r2SCAN+D4 predicts that β-diarsenic tritelluride (R-3m) (ε_biax = +0.75% in the (0001) plane) has a volume of 28.4 Å³/atom. When unstrained As2Te3 (C2/m) is measured, the volume is 28.25 Å³/atom (diffraction). GGA-PBEsol gives orthorhombic Al1 Cu2 Ga5 La2 (Amm2) (under uniaxial strain of -2.4% in the [001] direction) a volume of 18.6 Å³/atom. SevenNet-0 (machine-learned potential) predicts that orthorhombic Fe1 Ni3 (Pmmn) has a volume of 11.0 Å³/atom. In the lab, Fe1 Ni3 (Pm-3m) shows a volume of 11.14 Å³/atom (diffraction). r²SCAN gives rhombohedral Cr2 Mn1 Se6 Si1 (R3) (ε_biax = +2% in the (0001) plane) a volume of 21.0 Å³/atom. GGA-PBEsol gives rhombohedral Ni1 Pt1 Si2 Zr2 (R3m) a volume of 17.3 Å³/atom. GGA-PBEsol predicts that tetragonal O8 Ti1 Zr3 (P-4m2) has a volume of 10.8 Å³/atom. PET-OMat-S (machine-learned potential) gives tetragonal Nb1 Pt8 (I4/mmm) a volume of 15.7 Å³/atom. GGA-PBEsol predicts that orthorhombic Ba3 Ge2 Si2 (Immm) (ε_biax = +1.5% in the (001) plane) has a volume of 29.1 Å³/atom.